Measurements on MoO3 (Pnma) find a formation enthalpy of -745.6 kJ/mol (MoO3 type, 298 K). With BEEF-vdW, we obtain for molybdite (MoO<sub>3</sub>) an energy of formation of -1.91 eV/atom.
When PbCO3 (Pnma) is measured, the formation enthalpy is -699.2 kJ/mol (cerussite, 298.15 K). Calculations on cerussite (PbCO<sub>3</sub>) (Pnma, No. 62) with rev-vdW-DF2 yield an energy of formation of -1.48 eV/atom.
With BLYP, we obtain for HgCdSBr (Cmmm, No. 65) an energy of formation of -0.48 eV/atom.
In experiments on CrF3 (R-3c), the formation enthalpy is -1159 kJ/mol (hexagonal, 298 K). Calculations on CrF<sub>3</sub> (R-3c, No. 167) with BEEF-vdW, with its ensemble's spread yield an energy of formation of -2.80 eV/atom.
With AM05, we obtain for RbPSe<sub>6</sub> (Pca2<sub>1</sub>, No. 29) an energy of formation of -0.35 eV/atom.
Calculations on Cs<sub>3</sub>Nb<sub>2</sub>AsSe<sub>11</sub> (Cc, No. 9) with r2SCAN+rVV10 yield an energy of formation of -0.90 eV/atom.
With rVV10, we obtain for Pd2ZrIn (Fm-3m) an energy of formation of -0.66 eV/atom.
With vdW-DF-cx, we obtain for AsSeI (P2<sub>1</sub>/c, No. 14) an energy of formation of -0.17 eV/atom.
In the lab, Na2B8O13 (P21/c) shows a formation enthalpy of -5902.8 kJ/mol (298 K). Calculations on Na<sub>2</sub>B<sub>8</sub>O<sub>13</sub> (P2<sub>1</sub>/c, No. 14) with vdW-DF2 yield an energy of formation of -2.61 eV/atom.
Experiment gives HfRh (Pm-3m) a formation enthalpy of -191.6 kJ/mol, or -0.9929 eV/atom (experimental value quoted from Topor and Kleppa). Calculations on CsCl-type HfRh with r2SCAN, corrected for spin-orbit coupling yield an energy of formation of -0.88 eV/atom.
With HSEsol, we obtain for LaAl (Cmcm, No. 63) an energy of formation of -0.49 eV/atom.
Calculations on cubic perovskite KMnF<sub>3</sub> with PBE0 yield an energy of formation of -2.96 eV/atom.
With PBE, we obtain for Bi<sub>2</sub>Hg<sub>3</sub>S<sub>2</sub>Cl<sub>8</sub> (C2/m, No. 12) an energy of formation of -0.75 eV/atom.
Calculations on YNiAl (P-62m) with rev-vdW-DF2 yield an energy of formation of -0.64 eV/atom.
With r2SCAN+D4, we obtain for BaLa2In2S7 (Pbam) an energy of formation of -1.85 eV/atom.
As measured, LiFePO4 (Pnma) has a formation enthalpy of -2.393 eV/atom (high-temperature drop calorimetry). Calculations on α-LiFePO<sub>4</sub> with r2SCAN yield an energy of formation of -2.23 eV/atom.